DFT results

compound & space group & case & theory & remark & result & measured \\
\hline
AlCaZn & Imma & - & SCAN+rVV10 & - & density of states within about 0.2 eV of the Fermi level 0.393 states/eV per atom & - \\
InMgZn & P-62m & - & r2SCAN-L & - & density of states within about 0.2 eV of the Fermi level 0.318 states/eV per atom & - \\
Al3Ti4 & P6/mmm & - & WC & - & density of states within about 0.2 eV of the Fermi level 0.593 states/eV per atom & - \\
HfPd5 & Cmmm & - & r2SCAN meta-GGA & - & density of states within about 0.2 eV of the Fermi level 0.358 states/eV per atom & - \\
CuPd2Zn & Fm-3m & - & PBEsol+SOC & - & density of states within about 0.2 eV of the Fermi level 0.177 states/eV per atom & - \\
NiSi & Pmmn & +4.5% [010]/[100] shear strain & r2SCAN meta-GGA & - & density of states within about 0.2 eV of the Fermi level 0.264 states/eV per atom; mean Fermi velocity 5.897 10⁵ m/s; energy relative to the unstrained cell 9.015 meV/atom; shear stress 5.706 GPa & - \\
PdSn & P6_3/mmc & in the unit cell of AuSn & WC & - & density of states within about 0.2 eV of the Fermi level 0.545 states/eV per atom; mean Fermi velocity 7.664 10⁵ m/s & - \\
cubic O3Re & - & 12 GPa & DFT (PBEsol) & - & density of states within about 0.2 eV of the Fermi level 0.200 states/eV per atom; mean Fermi velocity 9.359 10⁵ m/s; Drude plasma energy (mean over directions) 6.051 eV; resistivity times mean free path, ρλ (mean over directions) 12.55 10⁻¹⁶ Ω m² & O3Re (Pm-3m): plasma energy = 5.5 eV (by Drude analysis of optical data, on a bulk sample) \\
B2 RuTi & Pm-3m & -4.5% [111] uniaxial strain & DFT (PBEsol) & - & density of states within about 0.2 eV of the Fermi level 0.255 states/eV per atom; mean Fermi velocity 7.382 10⁵ m/s; energy relative to the unstrained cell 24.42 meV/atom; uniaxial stress, positive in tension -12.85 GPa & - \\
C49 HfSi2 & Cmcm & - & LDA+SOC & - & density of states within about 0.2 eV of the Fermi level 0.265 states/eV per atom & - \\
Bi2PtSr & Cmmm & - & HSE06 hybrid DFT & - & density of states within about 0.2 eV of the Fermi level 0.159 states/eV per atom; shear modulus (Hill average) 18.15 GPa; Young's modulus (Hill average) 48.71 GPa; Poisson's ratio (Hill average) 0.342; longitudinal speed of sound in a polycrystal 2.774 km/s; transverse speed of sound in a polycrystal 1.359 km/s & - \\
AgNiPdSn & I-4m2 & in the unit cell of PdNiCuSn & mBEEF & - & density of states within about 0.2 eV of the Fermi level 0.414 states/eV per atom; mean Fermi velocity 6.949 10⁵ m/s; largest spin moment on one atom 0.000 μB & - \\
AgCoGaZn & F-43m & - & MS-PBEl & - & density of states within about 0.2 eV of the Fermi level 0.248 states/eV per atom; mean Fermi velocity 9.002 10⁵ m/s; spin polarisation near the Fermi level -3.35 %; largest spin moment on one atom 1.586 μB & - \\
Ba5In & P4/mmm & - & rev-vdW-DF2 & - & density of states within about 0.2 eV of the Fermi level 1.478 states/eV per atom & - \\
CuO & P4_2/mmc & - & MS-B86bl & - & density of states within about 0.2 eV of the Fermi level 0.531 states/eV per atom; mean Fermi velocity 3.114 10⁵ m/s & - \\
IrMnNiV & Pmmm & +2% [100] uniaxial strain & WC & doubtful & density of states within about 0.2 eV of the Fermi level 0.963 states/eV per atom; mean Fermi velocity 2.859 10⁵ m/s; spin polarisation near the Fermi level -2.43 %; largest spin moment on one atom 2.496 μB & - \\
MgS2Se2Sn3 & R-3m & - & HSE06 hybrid DFT & - & density of states within about 0.2 eV of the Fermi level 0.021 states/eV per atom & - \\
Re2S5TeW & P3m1 & - & r2SCAN+D3(BJ) & - & density of states within about 0.2 eV of the Fermi level 0.394 states/eV per atom; spin polarisation near the Fermi level 21.01 %; largest spin moment on one atom 0.601 μB & - \\
Zr2PdSb3 & P-4m2 & -1.5% biaxial strain in the (001) plane & HSE06 hybrid DFT & - & density of states within about 0.2 eV of the Fermi level 0.330 states/eV per atom; energy relative to the unstrained cell 6.229 meV/atom; mean in-plane stress, positive in tension -3.122 GPa & - \\
moncheite (PtTe2) & - & under biaxial strain of -0.8% in the (0001) plane & v2-sregTM & - & density of states within about 0.2 eV of the Fermi level 0.392 states/eV per atom; mean Fermi velocity 4.902 10⁵ m/s & - \\
Al2Au2GaNiTi3 & Amm2 & - & r2SCAN meta-GGA & - & density of states within about 0.2 eV of the Fermi level 0.697 states/eV per atom & - \\
PbRh2Sn3 & Fmm2 & 6 GPa & r2SCAN meta-GGA & - & density of states within about 0.2 eV of the Fermi level 0.367 states/eV per atom & - \\
AlIrMgRu & F-43m & - & TM & - & density of states within about 0.2 eV of the Fermi level 0.840 states/eV per atom; mean Fermi velocity 5.190 10⁵ m/s & - \\
AsFe3Pt3Sb2 & P-6 & - & optB88-vdW & - & density of states within about 0.2 eV of the Fermi level 0.818 states/eV per atom; spin polarisation near the Fermi level -39.17 %; largest spin moment on one atom 2.621 μB & - \\